First-principles data

HfSrSb$_6$ (No. 123) by LDA -> cell volume per atom 26.0 Å³ per atom
GaInS$_2$ (No. 164), 2D slab, 1-layer-thick film by PBE+D3(BJ) (remark: doubtful) -> electron affinity χ 4.24 eV
Mg$_4$Na$_4$SbP$_3$ (No. 8) by AM05 (remark: doubtful: the gap is so narrow that the bands may be inverted) -> effective mass of electrons 0.12 m_0
NiPt$_2$Fe (110) (No. 47), 8.6 Å thick by PBEsol -> ⟨d$_{NN}$⟩ 2.582 Å, film thickness (nucleus to nucleus) 6.421 Å, minimum atomic pair distance r$_{min}$ 2.562 Å
GaN (10$\bar{1}$0), 8.3 Å thick by PBE0@PBE -> calculated minimum direct energy gap 3.549 eV [lab value: bulk GaN (wurtzite, P63mc): band gap 3.4 eV (optical)]
rock-salt PbTe (001) (No. 225), 12.9 Å thick by vdW-DF-cx -> electron affinity χ 3.62 eV [lab value: PbTe (Fm-3m): electron affinity 4.7 eV]
spinel Cr$_2$ZnSe$_4$, neutral missing selenium atom, 28-atom host supercell by r2SCAN -> average outward displacement of the defect's nearest neighbors 0.253 Å, max. displacement of host atoms 0.641 Å
RuMo (No. 221) by r2SCAN (remark: doubtful) -> cell volume per atom 14.9 Å³ per atom
GePbSi$_2$C$_3$Sn (No. 8) by PBE+D3 (remark: doubtful: it includes the strain energy of another functional's geometry) -> enthalpy of mixing ΔH$_{mix}$ from the Cm end members GeSi$_3$C$_3$Sn and GePb$_3$C$_3$Sn 55.31 meV atom⁻¹
Ga$_3$Pd$_2$La (No. 191), neutral missing lanthanum atom, 36-atom host supercell by PBEsol -> average outward displacement of the defect's nearest neighbors -0.035 Å, max. displacement of host atoms 0.117 Å
TiHfO$_4$ (No. 12) by PET-OMAD-S (machine-learned potential) -> cell volume per atom 12.6 Å³ per atom
tetragonal VLaO$_4$ (100), 7.5 Å thick by WC -> ionisation energy 6.93 eV